compound	space group	system	functional	remark	result	measured
Y3Si	Pm-3m	-	PBEsol	-	volume 24 Å³ per atom	-
Pd3PtAg2S6	P-3m1	-	r2SCAN+SOC	-	energy of mixing from Pd2AgS3 and Pt2AgS3 in the P-3m1 structure -9.944 meV/atom	-
RbMgP	P4/nmm	-	MS2	-	calculated smallest direct gap 2.212 eV	-
Co4HfTaSi4	Cmmm	-	mBEEF	-	volume 12 Å³ per atom	-
beta1-Mg3Nd	-	-	SOGGA	-	formation energy -0.1 eV per atom	-
MgGe4Se5	C2/m	-	SevenNet-l3i5 (machine-learned potential)	without LO-TO splitting	highest zone-center phonon 188 cm⁻¹	-
NiAs-type barium oxide	-	-	HSE06	-	lowest optical phonon at the zone centre (negative if imaginary) 76.99 cm⁻¹	-
CrFe4Co	F-43m	at the lattice parameters of CrFe4Pd	r2SCAN	without LO-TO splitting	highest zone-center phonon 405 cm⁻¹	-
rock-salt TiN	Fm-3m	-	AM05	-	volume 9 Å³ per atom	volume = 9.49 Å³/atom (diffraction)
LaSeCl	Pnma	at the lattice parameters of LaTeCl	evGW0@r2SCAN	-	calculated smallest direct gap 3.678 eV	-
Zn3TeN4	I-42m	-	HSE06	-	calculated smallest direct gap 1.714 eV	-
In4BSb5	R3m	-	PET-OMat-S (machine-learned potential)	-	volume 33 Å³ per atom	-
ordered ZnS0.25Se0.5Te0.25	Cm	-	PBEsol	doubtful	mean electronic relative permittivity 7.614; long-wavelength refractive index (mean over directions) 2.759	-
NaGeP	R3m	-	HSEsol	-	calculated smallest direct gap 2.127 eV	-
ordered In0.8Ga0.2P0.4Sb0.6	R3m	-	BEEF-vdW	-	formation energy -0.1 eV per atom	-
ordered Cs0.5Li0.5I	P4/nmm	-	PET-MAD-S 1.6 (machine-learned potential)	-	lowest optical phonon at the zone centre (negative if imaginary) 23.20 cm⁻¹	-
ordered KSe0.5S0.5	P63mc	(0001) in-plane biaxial strain of +4.5%, no out-of-plane cell relaxation	PBEsol	doubtful	mean electronic relative permittivity 3.716; long-wavelength refractive index (mean over directions) 1.928	-
Eu2Bi3	Immm	-	PET-OMat-S (machine-learned potential)	-	volume 34 Å³ per atom	-
KSr2O6I	R-3	(11-20) in-plane biaxial strain of +0.75%	r2SCAN	-	energy relative to the unstrained cell 0.535 meV/atom; mean in-plane stress, positive in tension 0.736 GPa	-
ordered CuAlSe1.5Te0.5	C2	-	HSE06	-	calculated smallest direct gap 2.095 eV	-
Al4NAs3	Amm2	-	GFN1-xTB (tight binding)	doubtful: it relaxed to a cell whose proportions differ from the given one's by over 8%	volume 18 Å³ per atom	-
Cs3InP2	Ibam	-	MACE-MPA-0 (machine-learned potential)	-	volume 39 Å³ per atom	Cs3InP2 (P-1): volume = 38.09 Å³/atom (diffraction)
ScTiAu2	Pmma	-	SevenNet-l3i5 (machine-learned potential)	-	shear modulus (Hill average) 28.10 GPa; Young's modulus (Hill average) 77.92 GPa; Poisson's ratio (Hill average) 0.386; longitudinal speed of sound in a polycrystal 3.733 km/s; transverse speed of sound in a polycrystal 1.607 km/s; elastic Debye temperature 204.1 K	-
AlBN2	R3m	-	PBEsol	without LO-TO splitting	highest zone-center phonon 1022 cm⁻¹	-
LuRuZn2	I4/mmm	-	PBEsol+DMFT	-	largest lasting moment of a d shell in the paramagnet 0.106 μB; largest instantaneous moment of a d shell 1.402 μB; mass enhancement of the quasiparticles 1.107	-
MgZrN2	I41/amd	-	r2SCAN	-	lattice constant a 4.457 Å; lattice constant c 9.198 Å; density 5.218 g/cm³; mean distance to the nearest neighbour 2.217 Å; shortest distance from N to its first shell of neighbours 2.213 Å; longest distance from N to its first shell of neighbours 2.386 Å	-
YAlO2S	P4mm	-	SevenNet-l3i5+D3(BJ) (machine-learned potential)	-	shear modulus (Hill average) 67.98 GPa; Young's modulus (Hill average) 172.0 GPa; elastic constant C11 245.4 GPa; elastic constant C12 103.1 GPa; elastic constant C13 66.55 GPa; elastic constant C33 167.4 GPa	-
ZrTaC	R3m	at the lattice parameters of TiTaC	PBEsol	-	resistivity times mean free path, ρλ (in the basal plane) 10.52 10⁻¹⁶ Ω m²; resistivity times mean free path, ρλ (along c) 8.259 10⁻¹⁶ Ω m²	-
NaMgAsO4	I-4	under an applied pressure of 5 GPa	TASK	-	calculated band gap 6.6 eV	-
TiAuInGa	Pmmm	-	HISS	-	density of states within about 0.4 eV of the Fermi level 0.391 states/eV per atom; highest zone-centre vibration of the computed cell 251.5 cm⁻¹; energy of mixing from TiAuIn2 and TiAuGa2 in the P4/mmm structure 27.75 meV/atom	-
CaPtGa6	P4/mmm	-	BLYP	doubtful: it includes the strain energy of another functional's geometry	formation energy -0.4 eV per atom	-
Mg3Zn3Y4Mn2	I4/mmm	-	PBEsol	-	density of states within about 0.4 eV of the Fermi level 0.876 states/eV per atom; spin polarisation near the Fermi level -17.89 %; highest zone-centre vibration of the computed cell 280.4 cm⁻¹; largest spin moment on one atom 3.682 μB	-